[r2SCAN+rVV10] LiTl2SnBr5 [Cmc21]: atomic volume = 31 Å³ per atom
[r2SCAN] tetragonal Ag2KF6 [P4/mmm, no. 123]: atomic volume = 16 Å³ per atom
[r2SCAN] tetragonal AuPtSr4 [P4/mmm, no. 123]: atomic volume = 35 Å³ per atom
[r2SCAN+U] orthorhombic potassium lead hexanitrocuprate(II) [Fmmm, no. 69]: atomic volume = 14 Å³ per atom [experimental value: K2PbCu(NO2)6 (Fm-3): volume = 13.81 Å³/atom (diffraction)]
[r2SCAN] monoclinic Ni8Fe2Ge [C2/m, no. 12]: atomic volume = 11 Å³ per atom
[r2SCAN] orthorhombic RhPdTe3 [Cmc21, no. 36]: atomic volume = 23 Å³ per atom
[r2SCAN] orthorhombic Ag2Pt2Ca5 [Cmce, no. 64]: atomic volume = 26 Å³ per atom
[r2SCAN+rVV10] monoclinic ZnC4N2H4I2 [P21/m, no. 11]: atomic volume = 16 Å³ per atom [experimental value: volume = 16.81 Å³/atom (170 K, diffraction)]